Simulation summary

GaB4P5 [Imm2] (pressurized to 0.5 GPa) was studied in GFN1-xTB (tight binding), where its average volume per atom equals 13.8 Å³ per atom.
BaGd [Pm-3m] (-2% biaxial strain in the (001) plane) was studied in SevenNet-0 (machine-learned potential), where its average volume per atom equals 46.8 Å³ per atom.
beta-HGaO2 [Pmn21] was studied in GGA-PBE, where its average volume per atom equals 8.2 Å³ per atom. In the lab, HGaO2 (Pnma) shows a volume of 8.22 Å³/atom (293 K, diffraction).
Within revTPSS, Ni2Sn [P63/mmc] is found to have an average volume per atom of 13.4 Å³ per atom.
Hf2Ti2VN5 [R-3m] (uniaxial strain ∥ [11-20]: -4.5%) was studied in PET-OMAD-S (machine-learned potential), where its average volume per atom equals 9.8 Å³ per atom.
Within revPBE, ordered Al0.75Ga0.25N [Pm-3m] (pressurized to 8 GPa) is found to have an average volume per atom of 8.6 Å³ per atom.
WAl5 [P6322] (+1.6% uniaxial strain along [0001]) was studied in EAM (force field), where its average volume per atom equals 17.0 Å³ per atom.
Within GGA-PBE, InGa4P3As2 [R3m] (uniaxial strain ∥ [0001]: +2%) is found to have an average volume per atom of 23.4 Å³ per atom.
Hf4Ti3N7 [R-3m] (+4.5% uniaxial strain along [0001]) was studied in r²SCAN, where its average volume per atom equals 11.0 Å³ per atom.
FeCoNi [P3m1] was studied in PET-OMat-S (machine-learned potential), where its average volume per atom equals 11.1 Å³ per atom.
Within DFT-LDA, SnBiSbS4 [R3m] is found to have an average volume per atom of 23.4 Å³ per atom.
type-VIII clathrate Si (uniaxial strain ∥ [001]: +1.2%) was studied in GGA-PBE, where its average volume per atom equals 22.6 Å³ per atom. Experiment gives unstrained Si (Fd-3m) a volume of 20.02 Å³/atom (298 K, diffraction).
Sr2HfTiO6 [P4/mmm] was studied in SevenNet-l3i5 (machine-learned potential), where its average volume per atom equals 13.3 Å³ per atom.
Within MACE-MPA-0+D3(BJ) (machine-learned potential), BaAl2HfO6 [R32] is found to have an average volume per atom of 11.0 Å³ per atom.
Within r²SCAN, HfZrO4 [P-4m2] (-1.6% biaxial strain in the (001) plane) is found to have an average volume per atom of 10.9 Å³ per atom.
Within Stillinger-Weber (force field), Cd5HgSe5Te [P3m1] is found to have an average volume per atom of 28.7 Å³ per atom.